Mg3TeSe2 [Cc, No. 9] by an optimally tuned hybrid (PBE-based) => optimally tuned short-range exact-exchange fraction 44.3 %, WF spread Ω for the orbital used to tune the hybrid 2.75 Å²
tricalcium silicate (Ca3SiO5) [P63mc, No. 186] by DFT-r2SCAN => formation enthalpy -3.3 eV per atom [expt.: Ca3SiO5 (hatrurite, R3m): formation enthalpy = -700.6 kcal/mol]
Te2SO7 [Pmn21, No. 31] by G₀W₀@r²SCAN, before the exciton => computed fundamental gap from G0W0 without electron–hole interaction 5.78 eV
Ba4GaI3 [C2/m] by r²SCAN+rVV10 => formation enthalpy -1.3 eV per atom
MnPt [P4/mmm] by DFT-r2SCAN => formation enthalpy -0.8 eV per atom
PbTi2O6 [C2/m, No. 12] by DD-RSH-CAM with spin-orbit coupling => computed energy gap 2.8 eV
Zr2TiC3 [P-3m1] by DFT-r2SCAN => shear modulus G 172 GPa, Young's modulus 416 GPa
Ca3(BO3)2 [R-3c] by r²SCANh => static dielectric constant κ 10
Gd3ONSe2 [C2/m, No. 12] by DFT-HSE06 => computed energy gap 2.8 eV
Na3Zn2SbO6 [C2/m, No. 12] by Boltzmann equation in r²SCAN => relative coherence contribution to the lattice thermal conductivity at 300 K (BTE, r2SCAN) 8.31 %, ratio of largest to smallest principal lattice thermal conductivity at 300 K from the phonon Boltzmann equation at the r²SCAN level 1.42, minimum over directions of the r2SCAN lattice thermal conductivity (LTC) at 300 K 4.03 W/mK, mean ratio of phonon line width to phonon frequency at 300 K (DFT-BTE, r2SCAN) 3.25 %, direction-averaged lattice contribution to the thermal conductivity at 300 K from Boltzmann transport theory at the r2SCAN level 5.09 W/mK
cadmium tetraphosphide (CdP4) [P21/c, No. 14] by phonons at Γ and the response to a field (r²SCAN+rVV10) => total (electronic + ionic) dielectric constant passed to AMSET 20.9, effective POP energy 11 meV
Cs2Mg2Te3 [C2/m, No. 12] by DFT-HSE06 => computed Eg (direct) 2.59 eV
Y3Cu2Ga9 [Immm] by DFT-r2SCAN => shear modulus G 51 GPa, Young's modulus 127 GPa
Ag3Al [Fm-3m, No. 225] by DFT-r2SCAN => cell volume per atom 17 Å³ per atom
Tl3SbBr6 [P21/c, No. 14] by r²SCAN with independent particles and HSE06's gap, at 589 nm => Δn at 589 nm (for hν < direct Eg) 0.116, refractive index at 589 nm (for photon energies below the direct gap) 2.50
PaSc2Fe [Pnma], (010) surface by DFT-r2SCAN => work function φ 3.0 eV
ScCrTeO6 [P321, No. 150] by r²SCAN, with HSE06's ε∞ => highest phonon frequency at Γ with the non-analytical term correction 787 1/cm, birefringence in the static limit 0.15
In3S4 [Fd-3m, No. 227] by DFT-r2SCAN => cell volume per atom 24 Å³ per atom [expt.: volume = 22.02 Å³/atom (diffraction)]
YPd2O4 [I41/a, No. 88] by DFT-r2SCAN => formation enthalpy -1.8 eV per atom
Zn2SnSe4 [I-42m, No. 121] by r²SCAN+rVV10 => shear modulus G 23 GPa, Young's modulus 58 GPa
chalcopyrite TlAgSe2 by r²SCAN+rVV10 => bulk modulus B0 49 GPa
Ca3MoO6 [P21/c], (11-3) surface by DFT-r2SCAN => surface energy σ 1.1 J/m²
YMg4Pd [Pmma, No. 51] by DFT-r2SCAN => shear modulus G 28 GPa, Young's modulus 71 GPa
CdZn2O3 [Cc, No. 9] by DFT-HSE06 => computed energy gap 1.7 eV
RbCuHfSe3 [Cmcm, No. 63] by DFT-r2SCAN => cell volume per atom 25 Å³ per atom
Mg6ZrO8 [Fm-3m, No. 225] by DFT-HSE06 => computed Eg (direct) 6.30 eV, crystal density 3.85 g/cm^3, energy above the lowest-energy combination of other phases 131 meV/atom
ferroelectric LiTaO3 [R3c] by DFT-r2SCAN => lattice contribution to the thermal conductivity along a at 300 K (Boltzmann transport, r2SCAN functional) 5.93 W/mK, b-axis lattice thermal conductivity at 300 K from the Boltzmann transport equation with r2SCAN 5.93 W/mK, c-axis κ_lat at 300 K from first-principles Boltzmann transport (r²SCAN) 8.26 W/mK, phonon mean free path at 50% cumulative lattice thermal conductivity at 300 K (BTE, r2SCAN) 20.1 nm, lattice contribution to the thermal conductivity at 300 K (directional average, single isotope per element, r2SCAN + BTE) 6.72 W/mK, four-phonon scattering fraction for heat-carrying modes at 300 K from the Boltzmann transport equation with r2SCAN 7.0 % [expt.: thermal conductivity = 4.4 W/(m K) (trigonal), thermal conductivity = 4.2 W/(m K) (single crystal)]
Ni5Si [Cmmm], (001) surface by DFT-r2SCAN => surface energy σ 2.5 J/m²
Sr2CuGaO3S [P4/nmm, No. 129] by DFT-HSE06 => computed energy gap 2.0 eV [expt.: band gap = 2.43 eV (powder, diffuse reflectance)]
Ca11Fe2N10 [Cm, No. 8] by DFT-HSE06 => computed Eg (direct) 1.60 eV
Na2ZnPtO4 [P2/c, No. 13], start: r²SCAN, carriers: electrons by G₀W₀@r²SCAN => minimum eigenvalue of the G0W0 electron effective mass tensor 0.75 m₀, G₀W₀ conduction-band effective mass in the heavy-mass direction 5.62 m₀, assured electron density-of-states effective mass (G0W0) 2.37 m₀, G0W0 Fermi surface complexity factor for electrons 2.7, assured Nv*K* for electrons from one-shot GW 2.6
NaAuSb [F-43m, No. 216] by DFT-r2SCAN => formation enthalpy -0.4 eV per atom